First-principles data

Task: estimate the PBE+D3(BJ) result for a (110)-oriented surface of AlCuTe2 in I-42d, no. 122 (8.5 Å film).
Answer: electron affinity 4.14 eV

Task: estimate the r²SCAN+rVV10 result for a thin (110)-oriented layer of BP (about 11 Å thick).
Answer: electron affinity 5.29 eV

Task: estimate the PBE+D3 result for a (001)-oriented surface of orthorhombic KO4Cl (3.7 Å film).
Answer: electron affinity 1.83 eV

Task: estimate the HSE06 result for a (11-20)-oriented surface of In4As3Sb in P3m1, no. 156 (11.1 Å film).
Answer: electron affinity 4.05 eV

Q: What does AM05 give for a (010)-oriented surface of SnSi2Ge3 in Imm2, no. 44 (6.1 Å film, hydrogen-capped)?
A: The electron affinity is 3.05 eV.

Q: What does HSE06 give for the (10-10) surface of wurtzite InSb in P63mc (15.9 Å film)?
A: The electron affinity is 3.91 eV.
Experiment gives InSb (phase not stated) an electron affinity of 4.59 eV (77 K).

Task: estimate the LDA result for a (010)-oriented surface of β-Ga2Se3 (17.5 Å film).
Answer: electron affinity 4.30 eV

Q: What does GGA-PBEsol give for a (11-20)-oriented surface of GaBN2 in R3m, no. 160 (8.6 Å film)?
A: The electron affinity is 3.22 eV.

Q: What does r²SCAN give for an atomically thin sheet of GaS?
A: The electron affinity is 3.66 eV.

Task: estimate the revPBE result for a (110)-oriented surface of B3 BeTe (13.9 Å film).
Answer: electron affinity 3.63 eV

Q: What does TPSS give for a (110)-oriented surface of Pb2TeS in P4/mmm, no. 123 (9.5 Å film)?
A: The electron affinity is 4.03 eV.

Q: What does GGA-PBEsol give for a (11-20)-oriented surface of GeS in R3m, no. 160 (3.8 Å film)?
A: The electron affinity is 3.95 eV.
As measured, GeS (Pnma) has an electron affinity of 4.11 eV (photoemission ionisation energy minus band gap).

Q: What does WC give for a (100)-oriented surface of HgCd2Te3 in I-4m2, no. 119 (9.4 Å film)?
A: The electron affinity is 4.21 eV.

Task: estimate the PBEsol+D3 result for an atomically thin sheet of Ga2TeSe in R3m, no. 160 (3 layers) (remark: doubtful).
Answer: electron affinity 3.86 eV

Q: What does r²SCAN+D4 give for a (101)-oriented surface of Bi2O2Se in I4/mmm, no. 139 (7.4 Å film)?
A: The electron affinity is 2.78 eV.

Task: estimate the GGA-PBEsol result for a (11-20)-oriented surface of TiSiC2 in P3m1, no. 156 (6.5 Å film).
Answer: electron affinity 3.48 eV

Q: What does HSE06@PBE give for a (11-20)-oriented surface of Al3GaN4 in P3m1, no. 156 (6.3 Å film)?
A: The electron affinity is 3.04 eV.

Q: What does r²SCAN+D3(BJ) give for a (0001)-oriented surface of alpha-Ga2O3 in R-3c, no. 167 (9.0 Å film)?
A: The electron affinity is 3.52 eV.
In the lab, Ga2O3 (C2/m) shows an electron affinity of 4 eV (approximate).

Task: estimate the GGA-PBE result for a (11-20)-oriented surface of AlInSb2 in R3m, no. 160 (4.5 Å film).
Answer: electron affinity 3.69 eV

Q: What does revPBE give for a (010)-oriented surface of TiZrPb2O6 in Amm2, no. 38 (16.0 Å film)?
A: The electron affinity is 2.76 eV.

Task: estimate the PBE+D3(BJ) result for a (11-20)-oriented surface of Cd2MgTe3 in P3m1, no. 156 (7.0 Å film).
Answer: electron affinity 3.61 eV

Q: What does GGA-PBEsol give for a (110)-oriented surface of Li4NH in I41/a, no. 88 (3.4 Å film)?
A: The electron affinity is 1.46 eV.

Task: estimate the GGA-PBE result for a sheet of Sb3GaSe2Te4 (remark: doubtful).
Answer: electron affinity 4.60 eV

Task: estimate the r²SCAN+D3(BJ) result for an atomically thin sheet of Sn3S2Se4 in R3, no. 146 (1 layer) (remark: doubtful).
Answer: electron affinity 5.27 eV

Task: estimate the RPBE result for an atomically thin sheet of Pb4SO3.
Answer: electron affinity 2.10 eV

Q: What does GGA-PBE give for an atomically thin sheet of AlInSe2 (remark: doubtful)?
A: The electron affinity is 4.38 eV.

Task: estimate the LDA result for a (0001)-oriented surface of β-Si3N4 (4.4 Å film).
Answer: electron affinity 4.88 eV
Experimentally, Si3N4 (amorphous) has an electron affinity of 2.1 eV.

Task: estimate the GGA-PBEsol result for a (11-20)-oriented surface of PtCs2Cl3I3 in R3m, no. 160 (4.0 Å film).
Answer: electron affinity 4.14 eV

Task: estimate the GGA-PBEsol result for a (11-20)-oriented surface of NaSbTe2 in R-3m, no. 166 (8.7 Å film).
Answer: electron affinity 3.74 eV

Q: What does GGA-PBEsol give for a (100)-oriented surface of Al2Sc3N5 in C2/m, no. 12 (13.2 Å film)?
A: The electron affinity is 3.17 eV.

Q: What does LDA give for a (11-20)-oriented surface of AlScN2 in P3m1, no. 156 (8.3 Å film)?
A: The electron affinity is 2.46 eV.

Task: estimate the HSEsol result for a (100)-oriented surface of BiSrO2I in Cmcm, no. 63 (5.9 Å film).
Answer: electron affinity 3.52 eV